According to SCAN, the (110) surface of GaAl2P3 in Cmc21 (7.6 Å film) has an ionization potential of 5.97 eV.
According to hybrid DFT (HSE06), the (11-20) surface of hexagonal SrAuP in P-6m2 (d_slab = 6.4 Å) has an ionization potential of 3.73 eV.
According to hybrid DFT (HSE06), the (100) surface of Ca2GeP2 in Cmc21 (3.8 Å film) has an ionization potential of 3.17 eV.
According to HLE17, the (001) surface of CaSnF6 in Fm-3m (12.7 Å film) has an ionization potential of 11.39 eV.
According to TASK, the (100) surface of orthorhombic Ag2SnSTe2 in Cmc21 (d_slab = 13.2 Å) has an ionization potential of 5.07 eV.
According to hybrid DFT (HSE06), a sheet of alpha-SnSe in Pnma (1 layer) has an ionization potential of 4.73 eV. As measured, SnSe (orthorhombic (GeS-type, Pnma)) has an ionisation energy of 4.92 eV ((100) face, XPS secondary cut-off).
According to hybrid DFT (HSE06), the (100) surface of orthorhombic RbAuSe in Cmcm (d_slab = 6.8 Å) has an ionization potential of 4.99 eV.
At the optB88-vdW level, a 2D form of monoclinic WMoS2Te2 in P2/m (number of layers: 3) (remark: doubtful) shows an ionization potential of 3.85 eV.
At the PBEsol+D3(BJ) level, the (100) surface of orthorhombic Ga2AlN2P in Imm2 (d_slab = 5.1 Å) shows an ionization potential of 5.37 eV.
At the DFT (r2SCAN) level, the (11-20) surface of rhombohedral Sr2AgO2Br in R-3m (d_slab = 6.0 Å) shows an ionization potential of 3.91 eV.
According to vdW-DF3-opt1, the (100) surface of Na5InO4 in Pmmn (11.0 Å film) has an ionization potential of 4.14 eV.
According to TASK, the (10-10) surface of hexagonal NaSrBi in P-62m (d_slab = 21.6 Å) has an ionization potential of 2.73 eV.
According to MS-PBEl, the (11-20) surface of rhombohedral CaHgBr2 in R-3m (d_slab = 6.2 Å) has an ionization potential of 5.35 eV.
At the hybrid DFT (HSE06) level, the (100) surface of Cd4HgTe5 in I-4m2 (6.9 Å film) shows an ionization potential of 5.62 eV.
According to DFT (r2SCAN), the (010) surface of Na2ZrSe3 in C2/m (12.0 Å film) has an ionization potential of 5.94 eV.
At the DFT-PBEsol level, the (001) surface of monoclinic Tl2ReCl2Br4 in C2/m (d_slab = 11.8 Å) (remark: not the ground state) shows an ionization potential of 5.43 eV.
According to MS0, the (11-20) surface of Pb2STe in R3m (12.8 Å film) has an ionization potential of 4.74 eV.
According to DFT (LDA), a 2D form of Mo5Se8Te2 has an ionization potential of 5.35 eV.
According to hybrid DFT (HSE06), the (110) surface of monoclinic VNbO4 in C2/m (d_slab = 3.7 Å) has an ionization potential of 6.43 eV.
According to r2SCAN+D4, the (100) surface of orthorhombic Zn2GaNO2 in Cmc21 (d_slab = 14.4 Å) has an ionization potential of 5.74 eV.
According to DFT-PBEsol, the (010) surface of Ba2CN2I2 in C2/m (9.5 Å film) has an ionization potential of 4.87 eV.
At the hybrid DFT (HSE06) level, the (110) surface of orthorhombic ZnV2O6 (zinc metavanadate) in Amm2 (d_slab = 7.4 Å) shows an ionization potential of 8.81 eV.
At the HISS level, a 2D form of monoclinic HfTiS4 in C2/m (number of layers: 2) shows an ionization potential of 7.03 eV.
At the hybrid DFT (HSE06) level, the (100) surface of tetragonal SrAl2Te4 in I422 (d_slab = 12.3 Å) shows an ionization potential of 6.08 eV.
According to HSE06@PBE, the (010) surface of Al2GaP2As in Imm2 (3.9 Å film) has an ionization potential of 6.12 eV.
According to DFT (r2SCAN), a 2D form of rhombohedral CoI3 in R-3 (thickness 1 layer) has an ionization potential of 5.73 eV.
At the HLE16 level, the (100) surface of stannite CuZn2InS4 in I-42m (d_slab = 10.8 Å) shows an ionization potential of 6.42 eV.
At the DFT-PBEsol level, the (010) surface of MgPb2Sn2Se5 in Imm2 (12.0 Å film) shows an ionization potential of 4.11 eV.
At the HISS level, the (100) surface of Zn6S5Te in C2 (11.6 Å film) shows an ionization potential of 6.58 eV.
According to DFT-PBEsol, the (100) surface of orthorhombic InAl4P4As in Imm2 (d_slab = 7.9 Å) has an ionization potential of 5.46 eV.
According to MS1, the (100) surface of tetragonal Cs2GeCl5Br in I4mm (d_slab = 14.7 Å) has an ionization potential of 6.95 eV.
At the hybrid DFT (HSE06) level, the (001) surface of HfAs in Cmcm (4.4 Å film) shows an ionization potential of 4.26 eV.